DFT results

| crystal | symmetry | system | theory | remark | computed bandgap energy [eV] | observed |
|---|---|---|---|---|---|---|
| 2H-WTe2 | P63/mmc | - | GW (G0W0@PBE) | - | 1.15 | WTe2 (6-layer polytype, Pmn21): band gap = 0.03 eV (film, doped, 2 layers, 10 K, ARPES) |
| WTaTe₈ | #89 | uniaxially strained by -1.5% along [001], zero transverse strain | PBE | - | 0.00 | - |
| MgSnO2 | P4mm | on the lattice of CdSnO2 | LDA (VWN) | - | 1.42 | - |
| Mn₂SrAs₂ | #164 | (0001) plane strained biaxially by +1.6%, remaining dimensions unchanged | BLYP | - | 0.15 | - |
| aluminum nitride (AlN) | #216 | - | PBE+D3(BJ) | - | 3.32 | band gap = 5.34 eV (zincblende) |
| BiLiCs₂Br₆ | #225 | - | HSE06@PBE | - | 3.67 | - |
| In₃P₂As | #9 | uniaxially strained by +1% along [001], zero transverse strain | PBEsol | - | 0.16 | - |
| ordered CdTe₀.₂₅Se₀.₂₅S₀.₅ | #8 | - | r²SCAN | - | 0.87 | - |
| InMn₃Ti₃P | #38 | at the lattice parameters of Ti₃Mn₃InAs | PBEsol | doubtful | 0.00 | - |
| alpha-Si3N4 | P31c | -2.25% biaxial strain in the (0001) plane, other dimensions held | LDA | - | 4.89 | unstrained Si3N4 (P31c): optical gap = 5.6 eV (powder, diffuse reflectance edge) |
| WSTe | #160 | - | LDA | - | 0.51 | - |
| AlGa₅P₆ | #156 | +1% (0001) biaxial strain | AM05 | - | 1.13 | - |